La3LuSe6 (space group Pnnm) / optB86b-vdW / lattice parameter a: 14.652 Å / b: 17.632 Å / cell parameter along the c axis: 4.161 Å; vs experiment: a = 14.62, b = 17.574, c = 4.154 Å (single crystal, 193 K, single-crystal X-ray diffraction, on the paper's own axes)
Heusler Fe2VSn / rev-vdW-DF2 / average volume per atom: 13.3 Å3/atom; vs experiment: volume = 13.23 Å³/atom (diffraction)
full-Heusler Cu2MnIn / GGA-PBE / average volume per atom: 14.9 Å3/atom; vs experiment: volume = 15.02 Å³/atom (diffraction)
KIO4 (potassium metaperiodate) (space group I41/a) / RPBE / average volume per atom: 21.2 Å3/atom; vs experiment: volume = 17.49 Å³/atom (diffraction)
Tl2Cd2(SO4)3 (space group P213) / optB86b-vdW / polycrystalline shear modulus G: 20.4 GPa / polycrystalline Young's modulus E: 51.4 GPa / Poisson's ratio of a randomly oriented polycrystal: 0.263 / C11: 65.4 GPa / C12: 21.6 GPa / C13: 21.6 GPa; vs experiment: C11 = 78 GPa (I (cubic), single crystal, Brillouin scattering), C12 = 30.6 GPa (I (cubic), single crystal, Brillouin scattering)
monoclinic germanium monophosphide (space group C2/m) / optB88-vdW / ΔH_f: -0.02 eV per atom; vs experiment: formation enthalpy = -21 kJ/mol (298.15 K)
pyrochlore neodymium zirconium oxide / r2SCAN0 (remark: the highest polar mode's) / ν_TO(Γ): 516 cm-1
Ba2CuTeO6 (space group C2/m) / revPBE+D3 / ΔH_f: -1.76 eV per atom
antifluorite Na2S (space group Fm-3m) / rVV10 / compression modulus: 30 GPa; vs experiment: bulk modulus = 49.4 GPa (antifluorite, isothermal, literature value used as model input)
chalcostibite copper antimony disulphide / r2SCAN+rVV10 (remark: without LO-TO splitting) / top zone-centre optical mode: 347 cm-1; vs experiment: CuSbS2 (orthorhombic chalcostibite, Pnma): highest zone-centre phonon = 332 cm⁻¹ (film, Raman spectroscopy)
half-Heusler zirconium nickel stannide / revPBE / theoretical E_g^dir: 0.93 eV; vs experiment: smallest direct gap = 1.0 eV (half-Heusler, single crystal, optical reflectivity with Kramers-Kronig analysis)
orthoferrite SmFeO3 (space group Pnma) / r2SCANh / ΔH_f: -2.88 eV per atom; vs experiment: formation enthalpy = -2.809 eV/atom (298.15 K, solid-state electrochemical cells and DSC)
AuI (gold monoiodide) (space group P42/ncm) / RPBE (remark: it relaxed far from the starting structure) / ΔH_f: -0.18 eV per atom; vs experiment: formation enthalpy = 0 eV/atom (powder, 298.15 K, evaluated thermochemical table)
CsDyZnTe3 (space group Cmcm) / revPBE / ΔH_f: -1.12 eV per atom
B2 ZrCo (space group Pm-3m) / r2SCAN+D4 / local spin moment on Zr: 0.21 μB / local spin moment on Co: 1.49 μB
tetragonal bismuthyl iodide / r2SCAN+D4 / ΔH_f: -1.08 eV per atom
zircon-type erbium vanadate / PBE0 (remark: 4f levels left out) / theoretical bandgap: 5.35 eV
half-Heusler ZrCoSb (space group F-43m) / PBE0 / Debye temperature θ_D: 419 K; vs experiment: Debye temperature = 376 K (polycrystal, 96% dense, from elastic constants, from pulse-echo sound velocities)
Eu2W3O12 (europium(III) tungstate) (space group C2/c) / PBEsol+U (remark: of the electrons alone, at long wavelengths, on the crystal relaxed again in that, with a U of 8.8 eV on Eu and 6.2 eV on W) / refractive index n: 2.04 / optical birefringence: 0.0449
orthorhombic I (space group Cmce) / optB88-vdW / average volume per atom: 41.3 Å3/atom; vs experiment: volume = 42.63 Å³/atom (diffraction)
rutile germanium oxide (space group P42/mnm) / B3LYP / average volume per atom: 9.5 Å3/atom; vs experiment: volume = 9.26 Å³/atom (diffraction)
antifluorite dirubidium oxide (space group Fm-3m) / revTPSS / theoretical E_g^dir: 2.26 eV
half-Heusler MnNiSb / RPBE / average volume per atom: 17.7 Å3/atom; vs experiment: volume = 17.16 Å³/atom (diffraction)
rock-salt sodium bromide (space group Fm-3m) / HSE06+D3 / polycrystalline shear modulus G: 15.1 GPa / polycrystalline Young's modulus E: 37.8 GPa / Poisson's ratio of a randomly oriented polycrystal: 0.252 / C11: 57.6 GPa / C12: 9.3 GPa / C13: 9.3 GPa; vs experiment: shear modulus = 11.6 GPa, Young's modulus = 29 GPa, Poisson's ratio = 0.26, C11 = 39.65 GPa (300 K), C12 = 9.7 GPa (rock-salt, single crystal, 293 K)
orthorhombic lithium gallium sulfide / revPBE / theoretical bandgap: 2.93 eV; vs experiment: optical gap = 4.02 eV (at 80 K, from a Tauc plot of absorption, on a single crystal)
hexagonal vanadium disilicide / revPBE / ΔH_f: -0.46 eV per atom; vs experiment: formation enthalpy = -125.52 kJ/mol, or -0.43364 eV/atom (298 K)
AuCu3-type LuPd3 / RPBE / lattice parameter a: 4.131 Å; vs experiment: a = 4.029 Å (diffraction)
gamma-InSe (space group R3m) / SCAN / lattice parameter a: 4.034 Å / cell parameter along the c axis: 25.751 Å; vs experiment: a = 4.002, c = 24.961 Å (γ, single crystal)
MoPt2-type VPt2 / LAK / ΔH_f: -0.58 eV per atom; vs experiment: formation enthalpy = -111.6 kJ/mol (direct synthesis calorimetry at 1473 K)
palmierite-type barium orthovanadate / r2SCAN0 (remark: without LO-TO splitting) / top zone-centre optical mode: 916 cm-1
double perovskite Cs2NaFeCl6 (space group Fm-3m) / vdW-DF3-opt2 (remark: without LO-TO splitting) / top zone-centre optical mode: 283 cm-1; vs experiment: highest zone-centre phonon = 299.7 cm⁻¹ (single crystal, 110 K, polarised Raman scattering)
rock-salt europium(II) selenide / rVV10 (remark: without LO-TO splitting) / top zone-centre optical mode: 140 cm-1; vs experiment: zone-centre TO phonon = 127.8 cm⁻¹ (cubic, 300 K, IR measurement)